DFT results

We ran DFT (r2SCAN) on Cs2AuCuTe2 in C2/m and found that its cell volume per atom is 44 Å^3/atom.
Measurements on Pt3Sn (Pm-3m) find a formation enthalpy of -200.8 kJ/mol (298 K, direct calorimetry). When L12 Pt3Sn is calculated with DFT-PBEsol, the E_f is -0.4 eV/atom.
We ran SevenNet-0 (machine-learned potential) on K2ScInO4 in P-3m1 (1 + 1 superlattice) and found that its E_f is -2.2 eV/atom.
When TiW in Pm-3m is calculated with TM, the cell volume per atom is 16 Å^3/atom.
We ran DFT (r2SCAN) on CuSiAsS in R3m and found that its hole effective mass (harmonic mean over directions) is 0.381 m_0.
We ran DFT (r2SCAN) on Cu4TiGeS6 in Cm and found that its hole effective mass (harmonic mean over directions) is 0.895 m_0.
When Pd4AgAuSn2 in P4/nmm (2 + 2 superlattice) is calculated with DFT (LDA), the mean density of states in a window of roughly ±0.4 eV centred on E_F is 0.419 states/eV per atom.
When Ti4AlGaO2 in P-3m1 (2 + 2 superlattice) is calculated with DFT (LDA) (remark: doubtful: it includes the strain energy of another functional's geometry), the E_f is -1.7 eV/atom.
When Mo2W2Ir2PtAg in Pmm2 (1 + 1 superlattice) is calculated with DFT-PBEsol, the cell volume per atom is 15 Å^3/atom.
We ran DFT (LDA) on Hg5ZnSe2Te4 in P3m1 (remark: doubtful: it includes the strain energy of another functional's geometry) and found that its E_f is -0.2 eV/atom.
When ordered YSn0.5Ge0.5 in C2/m (4 + 4 superlattice) is calculated with PET-MAD-S 1.6 (machine-learned potential), the E_f is -0.9 eV/atom.
We ran DFT (LDA) on Ca6Mg2CN in P4/mmm (2 + 2 superlattice) and found that its mean density of states in a window of roughly ±0.4 eV centred on E_F is 0.828 states/eV per atom.
We ran DFT-PBEsol on Y2FeAg in P4/mmm and found that its unit-cell edge length a is 3.321 angstrom, its unit-cell parameter c is 7.325 angstrom, its volumetric mass density is 7.021 g/cm3, its mean nearest-neighbour (NN) spacing is 2.914 angstrom and its avg. distance from Ag to its 14 NNs is 3.255 angstrom.
When an atomically thin sheet of SiP (two layers, parallel, P over Si) is calculated with r2SCAN+D3(BJ), the theoretical band gap is 1.1 eV.
We ran DFT (LDA) on Ag4Au2InSn in P3m1 (1 + 1 superlattice) and found that its cell volume per atom is 18 Å^3/atom.
We ran OFR2 on ordered Mo3Mg0.5Cd0.5 in P-4m2 (2 + 2 superlattice) (remark: doubtful: it includes the strain energy of another functional's geometry) and found that its E_f is 0.3 eV/atom.
When AgCuCdSnSe2S2 in P-4 (2 + 2 superlattice) is calculated with MACE-MPA-0 (machine-learned potential), the bulk elastic modulus is 48 GPa.
When BaCo2Ga2 in I4/mmm is calculated with DFT-PBEsol, the unit-cell edge length a is 4.202 angstrom, the unit-cell parameter c is 10.95 angstrom, the volumetric mass density is 6.775 g/cm3, the mean nearest-neighbour (NN) spacing is 2.557 angstrom and the avg. distance from Ga to its 4 NNs is 2.339 angstrom.
When RhPtAg in P2/c (2 + 2 superlattice) is calculated with rMS-RPBEl, the theoretical band gap is 0.0 eV.
We ran WC on Cs2LaScCd2S6 in C2/m (1 + 1 superlattice) and found that its theoretical band gap is 2.2 eV.
We ran DFT-PBEsol on CuAgP2N4 in P2221 (2 + 2 superlattice) (remark: doubtful) and found that its hole effective mass (harmonic mean over directions) is 3.002 m_0.
We ran SevenNet-0 (machine-learned potential) on Co4Pt2Cu3Ni3 in Pmc2_1 (2 + 2 superlattice) and found that its bulk elastic modulus is 202 GPa.
When BSi2As in I-42d is calculated with DFT-PBEsol, the E_f is -0.1 eV/atom.
We ran SevenNet-l3i5 (machine-learned potential) on NaLiTi2S4 in P2/m (1 + 1 superlattice) and found that its E_f is -1.4 eV/atom.